Calculated properties

- MgLu2CoO6 in R-3: vdW-DF net moment 0.1 μB per atom
- Ba2V2Se2OF2 in I4/mmm: r²SCAN+D3(BJ) (remark: not the ground state) net moment 0.7 μB per atom
- Rb4RuO4 in C2/m, +3.38% shear, axes [100] and [010]: DFT-HSE06 net moment 0.2 μB per atom
- L12-ordered Ni3Co, +2.4% (001) biaxial strain: DFT-HSE06 (remark: doubtful: the cells may be in different spin or electronic states, so their differences needn't come from the stated change) net moment 1.2 μB per atom [experimental value: unstrained Ni3Co (Fm-3m): saturation moment per atom = 0.9 μB (extrapolated to 0 K and infinite field, magnetic induction)]
- TiAg3 in P63/mmc: AM05 net moment 0.2 μB per atom
- Hf3VCN3 in Pmmm: SCAN+rVV10 (remark: doubtful) net moment 0.3 μB per atom
- Zr2VSe3Te3 in P3m1: r²SCAN+SOC net moment 0.1 μB per atom
- D019 Fe3Sn in P63/mmc, +1% uniaxial strain along [1-100], other dimensions held: DFT-PBEsol net moment 1.7 μB per atom [experimental value: unstrained Fe3Sn (P63/mmc): saturation moment per atom = 1.7 μB (single crystal, 2 K, SQUID magnetometry)]
- Heusler MnCo2Ge, under 5 GPa pressure: DFT-r2SCAN net moment 1.3 μB per atom [experimental value: MnCo2Ge (L2_1, Fm-3m) at ambient pressure: saturation moment per atom = 1.21 μB]
- Cu2CrScO4 in C2/m: DFT-PBEsol net moment 0.0 μB per atom
- ZrV2S2Se4 in C2: HISS net moment 0.2 μB per atom
- MnZn3O4 in P-43m: HISS net moment 0.6 μB per atom
- FeCoB in Ima2: SCAN net moment 1.2 μB per atom
- CoPdAu2In in P3m1: mBEEF (remark: not the ground state) net moment 0.4 μB per atom
- Sc5FeSe6 in P-31m: PBEsol+SOC (remark: not the ground state) net moment 0.2 μB per atom
- LaCo2GeP in I4mm: DFT-HSE06 net moment 0.6 μB per atom